First-principles data

Task: estimate the HSE06@PBE result for trigonal In<sub>2</sub>GaP<sub>3</sub> (space group P3m1).
Answer: calculated band gap 1.32 eV

Q: What does r²SCAN give for Al3PAs2 (space group P3m1)?
A: The calculated band gap is 1.74 eV.

Q: What does PBE give for the M'-YTaO<sub>4</sub>(010) surface (space group P2/c) (16.6 Å thick film)?
A: The electron affinity is 3.37 eV.

Q: What does HSE06@PBE give for the rhombohedral ZnSiN<sub>2</sub>(11-20) surface (space group R3m) (6.1 Å thick film)?
A: The ionization energy is 6.57 eV.

Task: estimate the PBEsol result for the rhombohedral PtTe(11-20) surface (space group R-3m) (4.0 Å thick film).
Answer: surface energy 1.00 J/m2

Task: estimate the PBE result for monoclinic SnSi<sub>3</sub>S<sub>8</sub> (space group C2) (remark: doubtful).
Answer: hole mass (harmonic mean over directions) 1.925 m_e

Q: What does LDA give for orthorhombic GaAl<sub>2</sub>As<sub>3</sub> (space group Imm2) (remark: doubtful: it includes the strain energy of another functional's geometry)?
A: The formation energy is -0.43 eV/atom.

Q: What does SevenNet-l3i5 (machine-learned potential) give for Te on the Se site (Te<sub>Se</sub>) (site 4 of 4) in trigonal InGa<sub>3</sub>Se<sub>4</sub> (space group P3m1) (1 in every 16 substituted) (remark: doubtful: it includes the strain energy of another functional's geometry)?
A: The substitution energy is 0.48 eV.

Q: What does mBJ give for orthorhombic Al<sub>8</sub>AsPSb<sub>6</sub> (space group Amm2)?
A: The mean electron effective mass is 0.27 m_e.

Task: estimate the PBEsol result for the hexagonal CoPd(11-20) surface (space group P-6m2) (6.6 Å thick film).
Answer: surface energy 2.12 J/m2

Task: estimate the PBE result for a substitutional N impurity (N<sub>C</sub>) in a sheet of C (doped with 12.5% nitrogen) (remark: doubtful).
Answer: work function 3.32 eV

Task: estimate the PBE+D3(BJ) result for monoclinic AlBr<sub>3</sub> (space group C2/m).
Answer: volume 27.1 Å³/atom
In experiments on AlBr3 (P21/c), the volume is 33.86 Å³/atom (diffraction).

Task: estimate the PBE result for Hf2TiCN2 (space group I4/mmm).
Answer: lattice constant a 3.158 Å, lattice constant c 13.71 Å, density 10.80 g/cm³, mean distance to the nearest neighbour 2.213 Å and shortest distance between two atoms 2.191 Å

Task: estimate the PBEsol result for tetragonal Cs<sub>3</sub>KCl<sub>2</sub>I<sub>2</sub> (space group I4/mmm).
Answer: formation energy -1.79 eV/atom

Q: What does PBEsol give for the hexagonal MgIn<sub>2</sub>TiN<sub>4</sub>(11-20) surface (space group P-6m2) (5.3 Å thick film)?
A: The mean distance to the nearest neighbour is 2.007 Å, the distance between the film's outermost nuclei is 3.926 Å and the shortest distance between two atoms is 1.806 Å.

Q: What does PBEsol give for a (001) film of TiAl2 (about 12 Å thick, with Si for the outermost Al)?
A: The mean distance to the nearest neighbour is 2.719 Å, the height between the outermost atoms is 10.01 Å and the distance from a replaced site to the nearest atom of the rest of the film is 2.785 Å.